r2SCAN meta-GGA run on lead hafnium oxide (P4mm) finished: ΔHf = -2.88 eV per atom
DFT (PBE) run on B2 RuZr finished: c44 = 63.47 GPa, Voigt-Reuss-Hill Poisson ratio ν_VRH = 0.309, longitudinal wave velocity of the polycrystalline aggregate = 5.630 km/s, polycrystalline transverse sound velocity = 2.960 km/s, Debye temperature ΘD from the average sound velocity = 379.9 K
DFT-LDA run on CrTi2HfN4 (P2/m) finished: ΔHf = -1.78 eV per atom
DFT (PBEsol) run on GeNi2PtSi2 (Pm), fixed CoNi2GeSi2 cell finished: average nearest-neighbor distance ⟨dNN⟩ = 2.323 Å, average distance from the Pt site to the atoms in its nearest-neighbour shell = 2.515 Å
MACE-MPA-0 (machine-learned potential) run on intermetallic NbAl5 (R-3c) finished: lowest ω_opt(Γ) (< 0 if imaginary) = 134.9 cm⁻¹
PBEsol+D3(BJ) run on InGa5Te6, sheet finished: average electron effective mass = 0.32 m_e
SevenNet-0 (machine-learned potential) run on PtNi4Si10 (R-3m) finished: G_VRH = 17.57 GPa, E_Hill = 50.77 GPa, c11 = 175.9 GPa, c12 = 142.7 GPa, c13 = 138.2 GPa, c33 = 191.1 GPa
HSE06@PBE run on SnGe3O8 (P2) finished: calculated smallest valence-to-conduction band gap at the same k-point = 3.373 eV
SevenNet-l3i5 (machine-learned potential) run on zincite (zinc monoxide), uniaxial strain ∥ [1-100]: +1% (remark: without LO-TO splitting) finished: highest Γ-point phonon frequency = 509 cm⁻¹; vs observed: unstrained ZnO (P63mc): highest zone-centre phonon 551.7 cm⁻¹ (single crystal, 10 K, inelastic neutron scattering)
PBE+D3(BJ) run on Mg2ZnCl6 (magnesium zinc chloride) (C2/m) (remark: doubtful) finished: hole conductivity effective mass (directional harmonic mean) = 2.268 m_e
DFT (PBEsol) run on Ge3SiO8 (Cmmm), +3% biaxial strain in the (001) plane, other dimensions held finished: calculated band gap = 1.67 eV
HSE06@PBE run on Ga2Al2P3As (Amm2), +1.8% shear strain between [001] and [010] finished: calculated smallest valence-to-conduction band gap at the same k-point = 2.159 eV